Ag6 Al1 Bi1 (Pmm2)
functional: DFT-PBE
E<sub>f</sub>: 0.0 eV/atom

germanium nitride (I-43d), P = 15 GPa
functional: DFT-PBEsol
mean atomic volume: 10 Å3/atom

FeVN2Br2 (P-6m2)
functional: rev-vdW-DF2
N(E) within ~0.2 eV of E<sub>F</sub>: 0.374 states/eV per atom
spin polarization near the Fermi level: 61.08 %
largest single-site spin moment (m<sub>max</sub>): 3.304 Bohr magnetons

C-type scandium oxide
functional: DFT (LDA)
remark: doubtful
hole effective mass (harmonic mean over directions): 1.644 mₑ

barium aluminum niobate (P4/mmm), at the lattice parameters of Ba<sub>2</sub>FeNbO<sub>6</sub>
functional: PBEsol+U
calculated minimum direct band gap: 0.876 eV

1T'-tantalum ditelluride (C2/m)
functional: rev-vdW-DF2
mean atomic volume: 26 Å3/atom
observed: volume 26.32 Å³/atom (diffraction)

titanium dioxide (P4<sub>2</sub>/nmc)
functional: DFT-r2SCAN
mean atomic volume: 10 Å3/atom
observed: TiO2 (P42/mnm): volume 10.39 Å³/atom (300 K, diffraction)

Ba2 O6 Ta1 Ti1 (P4/mmm), biaxially strained by +2% in the (001) plane
functional: DFT-PBE
lattice strain perpendicular to the (001) planes: -1.271 %

Al1 N4 Sc3 (Cmmm)
functional: PW91
hole effective mass (harmonic mean over directions): 0.330 mₑ

Ge1 Si1 (R-3m), at the lattice parameters of SiSn
functional: DFT (LDA)
remark: doubtful
N(E) within ~0.2 eV of E<sub>F</sub>: 0.070 states/eV per atom

Ga1 P2 Sc1 (P3m1)
functional: PET-OMAD-S+D3(BJ) (machine-learned potential)
remark: without LO-TO splitting
ω<sub>max</sub>(Γ): 398 cm⁻¹

NaLaHf2O6 (P4/mmm)
functional: LAK
calculated minimum direct band gap: 4.635 eV

Pb3 Sb1 (Pmmm)
functional: DFT-r2SCAN
N(E) within ~0.2 eV of E<sub>F</sub>: 0.547 states/eV per atom

C1 N3 Nb2 Ti2 (Pmmm), biaxially strained by +1% in the (100) plane
functional: DFT-PBEsol
remark: doubtful: the k-mesh, or the interpolation on it, may be too coarse
N(E) within ~0.2 eV of E<sub>F</sub>: 0.399 states/eV per atom

CuAu-ordered Ga<sub>2</sub>AsSb (P-4m2)
functional: DFT-HSE06
calculated E<sub>g</sub>: 0.5 eV
observed: GaAs0.5Sb0.5 (alloy, F-43m): band gap 0.81 eV

As1 Ga3 Sb2 (I-4m2), uniaxially strained by -2.4% along [001]
functional: DFT-PBEsol
remark: doubtful: differences from other cells or methods may come from unequal k-meshes, smearings or other settings; without LO-TO splitting
ω<sub>max</sub>(Γ): 239 cm⁻¹